Computed values

[HSE06@PBE] Zn2SeTe (P3m1, No. 156), (11-20) facet, t_film = 6.2 Å: E_vac − E_VBM = 6.15 eV
[PBE+D3(BJ)] beta-Si3N4 (P63/m, No. 176), (0001) facet, t_film = 7.3 Å (remark: doubtful: it includes the strain energy of another functional's geometry): surface formation energy = 3.03 J/m² [lab value: Si3N4 (phase not stated): mean surface energy 1.8 J/m² (powder, clean, not oxidised)]
[PBE+D3(BJ)] monoclinic Ga2S3, Cl_S (site 3 of 3), 1-in-18 replacement (remark: doubtful: it includes the strain energy of another functional's geometry): substitutional energy = 0.69 eV
[WC] rock-salt TiN (Fm-3m) (remark: doubtful: it includes the strain energy of another functional's geometry): enthalpy of formation = -2.15 eV per atom [lab value: formation enthalpy -338.1 kJ/mol (cubic, 298 K)]
[GGA-PBE] PbSnZr2Ba4O12 (I4/mmm, No. 139): conduction-band effective mass = 0.25 m_e
[GGA-PBEsol] Al2In (P-3m1, No. 164), (10-10) facet, t_film = 13.3 Å: work function Φ = 3.84 eV
[GGA-PBE] Rh3Pt5 (I4/mmm, No. 139) (remark: doubtful: the average over energy may be far from the value at the Fermi level itself, and can even change the other way): density of electronic states g(E) within roughly 0.4 eV on either side of the Fermi level = 1.660 states/eV per atom
[GGA-PBEsol] GaInO3 (R3c, No. 161): cell volume per atom = 11.0 Å^3/atom [lab value: GaInO3 (P63/mmc): volume 11.42 Å³/atom (diffraction)]
[revPBE] Sc2CSe (R-3m, No. 166), (11-20) facet, t_film = 7.0 Å (remark: doubtful: it includes the strain energy of another functional's geometry): surface formation energy = 1.26 J/m²
[GGA-PBE] GaAlPSb (P3m1) (remark: without LO-TO splitting): top zone-centre optical mode = 405 cm^-1
[GGA-PBEsol] rutile SnO2 (P42/mnm, No. 136), (100) facet, t_film = 4.8 Å: E_vac − E_VBM = 8.07 eV [lab value: SnO2 (rutile, P42/mnm): ionisation energy 8.5 eV]
[r2SCAN+D3(BJ)] zinc-blende AlP, (110) facet, t_film = 15.5 Å: E_vac − E_VBM = 6.01 eV
[GGA-PBEsol] BiAgPCl, S_P in a sheet, +1% in-plane biaxial strain, 11.1% S doping: thickness d from the bottommost to the topmost atom = 4.566 angstrom, mean dopant-site bond length (CN = 6) = 2.788 angstrom, ΔA_atom/A_atom = 0.000 %
[r²SCAN] Al3PAsSb (P3m1, No. 156), Si_Al (next to 3 As and 1 Sb), 8.33% Si substitution (remark: doubtful): net spin magnetic moment per cell = 0.443 Bohr magnetons, largest atomic spin magnetic moment = 0.074 Bohr magnetons
[PET-OMat-S (machine-learned potential)] In3Na (Fm-3m, No. 225): arithmetic mean of the Voigt and Reuss shear moduli = 4.21 GPa, VRH Young's modulus = 12.13 GPa, ν (Hill average) = 0.439
[GGA-PBE] NiCu3 (Pmmm), (110) surface, 6.2 Å film: mean nearest-neighbour distance = 2.501 angstrom, extent of the slab's atomic coordinates along the surface normal = 4.202 angstrom, shortest nearest-neighbor distance = 2.460 angstrom
[GGA-PBEsol] GaAlP2 (Pmmn, No. 59), (001) facet, t_film = 7.2 Å (remark: doubtful): density of electronic states g(E) within roughly 0.2 eV on either side of the Fermi level = 0.266 states/eV per atom
[GGA-PBEsol] Al4CuPt (R-3m, No. 166), (11-20) facet, t_film = 4.1 Å: surface formation energy = 1.48 J/m²
[r²SCAN] GeSi3 (R3m, No. 160), (11-20) facet, slab thickness 11.6 Å, H-passivated: z_max − z_min of the non-H nuclei in the slab = 9.739 angstrom, minimum interatomic distance excluding H atoms = 2.342 angstrom
[WC] In2Ni3Sb2 (C2/m, No. 12), (001) facet, t_film = 10.3 Å (remark: doubtful: it includes the strain energy of another functional's geometry): surface formation energy = 1.20 J/m²
[GGA-PBE] AlIn2Sb3 (P3m1, No. 156), Ga_Al, 1-in-4 replacement: cell length a = 4.598 angstrom, lattice constant c = 11.26 angstrom, mean dopant-site bond length (CN = 4) = 2.757 angstrom, change in average atomic volume = 0.015 %
[GGA-PBEsol] W4GaS8 (F-43m), (001) surface, 9.8 Å film (remark: doubtful: it includes the strain energy of another functional's geometry): surface formation energy = 0.64 J/m²
[MACE-MPA-0 (machine-learned potential)] zinc-blende SnGe, (110) facet, slab thickness 6.6 Å, H-passivated: excess energy per unit surface area vs. the bulk and free H2 molecules = 0.385 J/m²
[revPBE] HfTi3O8 (P2/m), F substituting for O (site 2 of 4), 12.5% F: net spin magnetic moment per cell = 1 Bohr magnetons, largest atomic spin magnetic moment = 0.392 Bohr magnetons